DFT results

rhombohedral LaGaO3 (R-3c), +2.4% biaxial strain in the (0001) plane by WC => volume 12.2 Å³/atom; vs lab value: unstrained LaGaO3 (R-3c): volume = 11.91 Å³/atom (diffraction)
monoclinic N2S3O2 (C2/c), at 2 GPa by rVV10 => volume 15.4 Å³/atom
tetragonal Na2AgPoF (P4/mmm) by DFT-LDA => volume 19.4 Å³/atom
rhombohedral zinc gallium oxide (Zn2Ga2O5) (R3m) by vdW-DF3-opt1 => volume 10.9 Å³/atom
monoclinic scandium vanadium carbide (Sc2VC2) (C2/c) by N12 => volume 13.0 Å³/atom
orthorhombic Zr4CN3 (Pmmm) by r2SCAN meta-GGA => volume 12.3 Å³/atom
orthorhombic TiFePt2 intermetallic (Fmmm) by HISS (remark: doubtful) => volume 14.6 Å³/atom
hexagonal zirconium titanium arsenide (ZrTiAs2) (P-6m2) by r2SCAN meta-GGA => volume 18.9 Å³/atom
cubic indium tin antimonide (InSnSb) (F-43m) by OFR2 => volume 30.0 Å³/atom
tetragonal NiAg2Zn3 intermetallic (P4/mmm) by SevenNet-0 (machine-learned potential) => volume 14.8 Å³/atom
orthorhombic manganese aluminum silicide (MnAlSi) (Pnma) by HSEsol => volume 11.5 Å³/atom
cubic radium yttrium molybdenum oxide (Ra2YMoO6) (Fm-3m) by DFT (PBEsol) => volume 14.9 Å³/atom
monoclinic Ni3Sn4 intermetallic (C2/m), at 20 GPa by r2SCAN meta-GGA => volume 15.6 Å³/atom; vs lab value: Ni3Sn4 (C2/m) at ambient pressure: volume = 17.86 Å³/atom (diffraction)
NbVFe (Imma) by r2SCAN meta-GGA => volume 13.7 Å³/atom
tetragonal Rb2GeF4Br2 (I4/mmm), +1.5% biaxial strain in the (100) plane by r²SCAN+rVV10 => volume 24.6 Å³/atom
monoclinic CdCN2 (C2/m) by BLYP => volume 14.4 Å³/atom; vs lab value: CdCN2 (R-3m): volume = 13.10 Å³/atom (diffraction)
monoclinic Zr2NiSn intermetallic (P21/m) by HSE06 hybrid DFT => volume 19.9 Å³/atom
Li3NbO4 (I4/mmm) by vdW-DF2 => volume 9.7 Å³/atom; vs lab value: Li3NbO4 (C2/m): volume = 9.39 Å³/atom (20 K, diffraction)
BaAu3Si (R3m) by DFT (PBEsol) => volume 22.6 Å³/atom
tetragonal Mg2ScCu intermetallic (P4mm) by r2SCAN meta-GGA => volume 19.6 Å³/atom
monoclinic Cd7S4TeSe2 (Cm) by HSE06 hybrid DFT => volume 27.7 Å³/atom
2H-GaS by r²SCAN+D3(BJ)-ATM => volume 21.7 Å³/atom; vs lab value: volume = 21.57 Å³/atom (diffraction)
trigonal TiSn3S6Te2 (P3m1) by rVV10 => volume 24.9 Å³/atom
monoclinic ScTeSe (Cm) by DFT (PBEsol) => volume 23.2 Å³/atom